Computed values

At the r2SCAN meta-GGA level, orthorhombic MgSnO3 (Cmcm) shows a density of 5.865 g/cm3, an average nearest-neighbor distance of 2.060 Å, a unit cell dimension a of 2.997 Å, a unit cell dimension b of 9.777 Å, a cell length c of 7.382 Å and a mean Sn-site bond distance (CN = 6) of 2.071 Å.
At the r2SCAN meta-GGA level, orthorhombic CaLaSi2 (Cmcm) shows a density of 3.925 g/cm3, an average nearest-neighbor distance of 2.768 Å, a unit cell dimension a of 4.565 Å, a unit cell dimension b of 13.17 Å, a cell length c of 6.620 Å and a mean Ca-site bond distance (CN = 6) of 3.137 Å.
According to r2SCAN meta-GGA, tetragonal LiAlS2 (P-4m2) has a density of 2.093 g/cm3, an average nearest-neighbor distance of 2.302 Å, a unit cell dimension a of 3.689 Å, a cell length c of 5.715 Å and a mean Al-site bond distance (CN = 4) of 2.269 Å.
According to r2SCAN meta-GGA, orthorhombic CsPtH2 (Cmcm) has a density of 6.158 g/cm3, an average nearest-neighbor distance of 2.057 Å, a unit cell dimension a of 5.744 Å, a unit cell dimension b of 11.60 Å, a cell length c of 5.341 Å and a mean Cs-site bond distance (CN = 8) of 3.273 Å.
At the HSE06 hybrid DFT level, rhombohedral Mg2LaTaO6 (R-3) shows a density of 6.021 g/cm3, an average nearest-neighbor distance of 2.041 Å, a unit cell dimension a of 5.568 Å, a cell length c of 14.31 Å and a mean Mg-site bond distance (CN = 6) of 2.165 Å.
At the r2SCAN meta-GGA level, cubic Sr2MgMoO6 shows a density of 5.280 g/cm3, an average nearest-neighbor distance of 2.099 Å, a unit cell dimension a of 7.897 Å and a mean Sr–neighbor distance (12 nearest neighbors) of 2.793 Å.
According to r2SCAN meta-GGA, monoclinic ZrTiAu2Al2 (C2/m) has a density of 9.377 g/cm3, an average nearest-neighbor distance of 2.691 Å, a mean Ti–neighbor distance (14 nearest neighbors) of 2.944 Å and a mean Zr–neighbor distance (14 nearest neighbors) of 3.042 Å.
At the r2SCAN meta-GGA level, rhombohedral Ge7STe6 (R-3m) shows a density of 6.064 g/cm3, an average nearest-neighbor distance of 2.933 Å, a unit cell dimension a of 4.171 Å, a cell length c of 71.21 Å and a mean Ge-site bond distance (CN = 6) of 2.947 Å.
According to r2SCAN meta-GGA, orthorhombic MgCd2Se3 (Cmc2_1) has a density of 4.810 g/cm3, an average nearest-neighbor distance of 2.599 Å, a unit cell dimension a of 12.89 Å, a unit cell dimension b of 7.441 Å, a cell length c of 7.000 Å and a mean Cd–neighbor distance (4 nearest neighbors) of 2.658 Å.
According to r²SCAN+rVV10, MoI3 (C2/m) has a density of 5.554 g/cm3, an average nearest-neighbor distance of 2.805 Å, a unit cell dimension a of 6.971 Å, a unit cell dimension b of 12.07 Å, a cell length c of 7.150 Å and an angle β between the conventional lattice vectors a and c of 108.6 deg.
According to r2SCAN meta-GGA, tetragonal Na2GeN2 (I4/mmm) has a density of 2.992 g/cm3, an average nearest-neighbor distance of 1.976 Å, a unit cell dimension a of 3.616 Å, a cell length c of 12.44 Å and a mean Ge-site bond distance (CN = 2) of 1.690 Å.
According to DFT (PBEsol), Cs2AgSbCl6 double perovskite (Fm-3m) has a density of 3.988 g/cm3, an average nearest-neighbor distance of 2.859 Å, a unit cell dimension a of 10.57 Å and a mean Sb-site bond distance (CN = 6) of 2.639 Å. Experiment gives it a = 10.713 Å (powder X-ray diffraction).
At the r2SCAN meta-GGA level, rhombohedral SnZn4SSe4 (R3m) shows a density of 4.969 g/cm3, an average nearest-neighbor distance of 2.462 Å, a unit cell dimension a of 3.981 Å, a cell length c of 53.19 Å and a mean Sn-site bond distance (CN = 4) of 2.903 Å.
According to DFT (PBEsol), orthorhombic Pd3RhCo6 (Amm2) has a density of 10.62 g/cm3, an average nearest-neighbor distance of 2.483 Å, a unit cell dimension a of 3.710 Å, a unit cell dimension b of 3.709 Å, a cell length c of 17.63 Å and a mean Rh–neighbor distance (12 nearest neighbors) of 2.655 Å.
According to r2SCAN meta-GGA, tetragonal Sc2Zn2AsSbO2 (P4mm) has a density of 5.614 g/cm3, an average nearest-neighbor distance of 2.343 Å, a unit cell dimension a of 3.845 Å, a cell length c of 8.991 Å and a mean Sc-site bond distance (CN = 4) of 2.128 Å.
According to r2SCAN meta-GGA, Be4TeO3 (P-43m) has a density of 4.226 g/cm3, an average nearest-neighbor distance of 1.860 Å, a unit cell dimension a of 4.365 Å, a mean Te–neighbor distance (4 nearest neighbors) of 2.166 Å and a mean O–neighbor distance (4 nearest neighbors) of 1.817 Å.